Simulation summary

Formula & Symmetry & System & Functional & Remark & Result & lab value \\
\hline
C15 CuBe₂ & - & - & SCAN & - & formation energy per atom -0.20 eV per atom & - \\
monoclinic K₃BAsP & Cc & - & PBEsol & - & atomic volume 29.1 A^3/atom & - \\
trigonal Ti₂S₃Te & P3m1 & - & HSE06 & - & calculated VBM–CBM gap 0.00 eV & - \\
hexagonal ScCsTe₂ & P6₃/mmc & - & MACE-MPA-0 (machine-learned potential) & - & lowest q = 0 optical phonon frequency ν_opt (minus sign if imaginary) 27.86 cm^-1 & - \\
monoclinic InZn₂SrSi & C2 & - & r2SCAN & - & calculated VBM–CBM gap 0.00 eV & - \\
tetragonal MgSO₄ & I-4 & uniaxially strained by +1% along [001], zero transverse strain & B1WC & - & calculated direct gap Eg,dir 7.404 eV; total energy per atom referenced to zero strain -0.104 meV per atom; uniaxial stress (+ tensile, − compressive) 0.241 GPa & - \\
rhombohedral Al₆GaP₆As & R3m & - & PBEsol & without LO-TO splitting & top zone-centre optical mode 476 cm^-1 & - \\
ScPtP & P-6m2 & - & HSE06 & - & atomic volume 16.9 A^3/atom & - \\
CaC6 & R-3m & - & PBEsol & - & atomic volume 10.3 A^3/atom & - \\
Mg4ZnS4Se & R3m & - & HSE06 & - & calculated VBM–CBM gap 3.29 eV & - \\
hexagonal In₄LaBa & P6/mmm & - & PBEsol & - & Debye temperature derived from elastic moduli 190.9 K & - \\
rhombohedral In₂Cd₂O₅ & R3m & - & PBEsol & - & atomic volume 14.6 A^3/atom & - \\
LaLiBi2 & P4/nmm & - & HSE06 & without LO-TO splitting & top zone-centre optical mode 353 cm^-1 & - \\
Hf5GeN8 & R-3m & - & LDA & doubtful: it includes the strain energy of another functional's geometry & formation energy per atom -1.81 eV per atom & - \\
orthorhombic GeNb₃C₃Sn & Pmm2 & biaxially strained by +1% in the (001) plane & HSE12s & - & calculated VBM–CBM gap 0.00 eV & - \\
orthorhombic TiHf₂GeO₈ & C222 & at the lattice parameters of Hf₂SnGeO₈ & evGW0@PBEsol & - & calculated direct gap Eg,dir 5.455 eV & - \\
15R-ZnS & R3m & +4.5% biaxial strain in the (0001) plane & r2SCAN+D4 & - & total energy per atom referenced to zero strain 36.80 meV per atom; direction-averaged in-plane stress σip (positive for tension) 6.342 GPa & - \\
Ti3Ru4Pt & Pmmm & - & PBEsol & without LO-TO splitting & top zone-centre optical mode 286 cm^-1 & - \\
NaMoIn2F6 & Fm-3m & - & GW (G₀W₀@HSE06) & - & calculated VBM–CBM gap 3.69 eV & - \\
trigonal K₄SeSO₆ & P3m1 & -3% (0001) biaxial strain, out-of-plane dimension fixed & r2SCAN & - & average nearest-neighbour interatomic distance 2.000 Å; shortest O–neighbor distance in the first coordination shell 1.526 Å; maximum first-shell O–neighbour separation r_max 1.684 Å & - \\
orthorhombic HfSi₂ & Cmcm & at the lattice parameters of NbSi₂ & HSE06 & - & D(E) averaged from about 0.2 eV below to about 0.2 eV above EF 0.172 states/eV per atom & - \\
tetragonal MgLi₂GeTe₄ & I-4 & biaxially strained by +1% in the (001) plane & GLLB-SC & - & calculated VBM–CBM gap 2.05 eV & - \\
tetragonal MoTa₅ & P4/mmm & - & HSE06 & - & lowest q = 0 optical phonon frequency ν_opt (minus sign if imaginary) 34.69 cm^-1 & - \\
cubic CdAu₂Ce & Fm-3m & - & r2SCAN & - & magnetic moment per atom 0.21 μ_B/atom & - \\
cubic BiPdEr & F-43m & - & PBEsol & - & lattice parameter along the a axis 6.643 Å; density 10.93 g cm⁻³; average nearest-neighbour interatomic distance 2.877 Å; average distance from Bi to its 4 nearest neighbors 2.877 Å & a = 6.595 Å (300 K, powder X-ray diffraction) \\
In3Ga2AlAs6 & C222 & - & evGW0@r2SCAN & - & calculated direct gap Eg,dir 0.967 eV & - \\
FrAu2CuSe2 & C2/m & - & r2SCAN & - & calculated VBM–CBM gap 1.52 eV & - \\
orthorhombic B₃As₂N & Cmc2₁ & - & r2SCAN & - & atomic volume 10.7 A^3/atom & - \\
Ti4Ru & R-3m & - & HSE06 & - & elastic stiffness coefficient c33 329.1 GPa; elastic stiffness coefficient c44 76.50 GPa; Voigt-Reuss-Hill Poisson ratio ν_VRH 0.275; longitudinal sound velocity vl (polycrystalline) 6.592 km/s; transverse wave speed cT in a polycrystalline solid 3.672 km/s; Debye temperature derived from elastic moduli 484.3 K & - \\
rhombohedral GeSb₂Te₄ & R3m & biaxially strained by -2% in the (0001) plane & r2SCAN+rVV10 & - & lattice parameter along the a axis 4.138 Å; c 43.55 Å; density 6.375 g cm⁻³; average nearest-neighbour interatomic distance 2.942 Å; shortest Sb–neighbor distance in the first coordination shell 2.962 Å; maximum first-shell Sb–neighbour separation r_max 3.158 Å & unstrained GeSb2Te4 (stable, layered, R-3m): density 6.467 g/cm³ (calculated from lattice parameters) \\
cubic BiNi₄In₄Sb₃ & P-43m & - & r2SCAN-L & - & D(E) averaged from about 0.4 eV below to about 0.4 eV above EF 0.436 states/eV per atom & - \\
Ca2PdZn3 & R-3m & - & LDA & - & D(E) averaged from about 0.2 eV below to about 0.2 eV above EF 0.573 states/eV per atom & - \\